Simulation summary

crystal, space group, case, functional, remark, result, expt.
iron(001) surface, Fm-3m, film 3.4 angstroms in thickness, LDA, doubtful, calculated E_gap 0.00 eV, "bulk Fe (phase not stated): band gap 0 eV (a metal, no gap)"
Na3As-type rubidium arsenide(0001) surface, -, film 10.9 angstroms in thickness, LDA, -, work function Φ 2.22 eV, -
ZrMoS4, P-6m2, "Se substituting for S (next to 3 Mo), 1/16 substitution", LAK, doubtful, "near-Fermi-level density of states (DOS, window half-width ≈ 0.4 eV) 0.157 states/eV per atom", -
rhombohedral perovskite lanthanum aluminate, -, "Hf substituting for La, 1/8 substitution", PBEsol, -, "lattice parameter a 5.334 Å; c-axis lattice parameter 13.06 Å; ⟨dNN⟩ (dopant site, 12-fold coordination) 2.607 Å; volume change per atom -0.625 %", -
GeO2, -, "(001) film, about 9 Å thick, with S for the outermost O", r²SCAN, -, IP 7.24 eV, -
SrSi2, R-3m, "neutral Sr vacancy, 36-atom cell", PBEsol, -, mean radial displacement of the defect's first coordination shell (positive outward) 0.008 Å; largest host-atom relaxation distance 0.145 Å, -
NbCo2Ni, P4/mmm, "Zr substituting for Nb, 12.5% Zr doping", PBEsol, "doubtful: the average over energy may be far from the value at the Fermi level itself, and can even change the other way", spin polarization ratio near the Fermi energy -36.06 %, -
CdZnSe2(11-20) surface, R3m, film 10.3 angstroms in thickness, PBEsol, -, conduction band minimum below the vacuum level 4.22 eV, -
InAu2Bi, P-6m2, "(11-20) surface, 8.8 Å film", PW91, doubtful: it includes the strain energy of another functional's geometry, specific surface energy 0.52 J m-2, -
scheelite-type zirconium germanate(001) surface, -, film 5.3 angstroms in thickness, HSE06@PBE, -, conduction band minimum below the vacuum level 3.41 eV, -
B1 scandium nitride, -, -, LDA, -, volume per atom 10.9 A^3/atom, volume 10.94 Å³/atom (diffraction)
arsenic pentoxide, Fdd2, "neutral missing O atom (site 3 of 3), supercell of 28 atoms", PBEsol, -, mean radial displacement of the defect's first coordination shell (positive outward) -0.237 Å; largest host-atom relaxation distance 0.478 Å, -